First-principles data

compound; symmetry; system; theory; remark; result; measured
FeTi2S4; Fd-3m; at 2 GPa; DFT-PBEsol; -; net magnetization 0.0 μB per atom; -
CSi5; #155; -; hybrid DFT (HSE06); -; cell volume per atom 16 A^3/atom; -
Fe3Co3Pt2; #69; -; PBEsol+DMFT; -; "largest long-lived d-shell local moment in the paramagnetic state 2.255 μB; largest equal-time local magnetic moment of any d shell 2.627 μB"; -
C8H4As2; P21/c; at 4 GPa; DFT (LDA); -; calculated smallest direct gap 0.941 eV; -
H8As2ClF; #216; -; HSE06+BSE; -; "binding energy of the first direct exciton 0.852 eV; E_opt (first bright exciton) 5.331 eV; real part of the complex refractive index at 589 nm with excitonic effects 1.953"; -
ilmenite nickel titanium trioxide; #148; pressure: 12 GPa; DFT (r2SCAN); -; conduction-band effective mass 1.88 m_e; -
SrNi2P2; I4/mmm; -; hybrid DFT (HSE06); -; "c33 70.94 GPa; c44 45.27 GPa; Poisson's ratio (Voigt–Reuss–Hill average) 0.242; longitudinal wave speed c_L in a polycrystal 4.794 km s⁻¹; polycrystalline transverse sound velocity 2.796 km s⁻¹; elastic Debye temperature θ_D 361.3 K"; SrNi2P2 (Immm): Debye temperature = 348 K (calorimetric, specific heat)
Al2O3 (aluminum(III) oxide); #61; -; DFT-PBEsol; without LO-TO splitting; highest optical phonon frequency at Γ 832 1/cm; Al2O3 (corundum, R-3c): highest zone-centre phonon = 751 cm⁻¹ (ceramic, Raman backscattering)
CoCu4Al7; #35; -; MACE-MPA-0 (machine-learned potential); -; lowest q = 0 optical phonon frequency ν_opt (minus sign if imaginary) -68.61 1/cm; -
chalcopyrite silver aluminium diselenide; -; +0.8% [110] uniaxial strain; hybrid DFT (HSE06); -; "E_onset (α = 10 μm⁻¹) 3.902 eV; reflectivity R(λ = 589 nm) 18.36 %; optical constant n at 589 nm 2.500; optical extinction coefficient at a wavelength of 589 nm 0.001; optical constant n at 193 nm 2.424; optical extinction coefficient at a wavelength of 193 nm 1.613"; unstrained AgAlSe2 (chalcopyrite, I-42d): refractive index = 2.47
C6H6Br2N2O; #2; -; r2SCAN+D3(BJ)-ATM; -; heat of formation -0.3 eV per atom; -
Cs2SnCl4I2; #139; -; DFT (r2SCAN); -; calculated smallest direct gap 1.701 eV; -
MgVBr6; #148; -3% (0001) biaxial strain; DFT (r2SCAN); -; "DOS within ~0.2 eV of E_F 0.504 states/eV per atom; spin polarization P close to the Fermi level 99.81 %; max. atomic spin moment m_s 1.401 μB; energy relative to the unstrained structure 8.871 meV per atom; average in-plane stress (tensile positive) -1.940 GPa"; -
Cs2NaMnH6; #164; ↑↑ spin arrangement; DFT-PBEsol; -; max. atomic spin moment m_s 2.070 μB; -
Ga7N2As3Sb2; #160; pressure: 1 GPa; hybrid DFT (HSE06); -; DOS within ~0.4 eV of E_F 0.090 states/eV per atom; -
Mn5Pd; #164; -; PET-OMat-S (machine-learned potential); -; "G_Hill 80.28 GPa; polycrystalline Young's modulus (Hill) 198.2 GPa; c11 250.4 GPa; c12 50.28 GPa; c13 54.66 GPa; c33 304.4 GPa"; -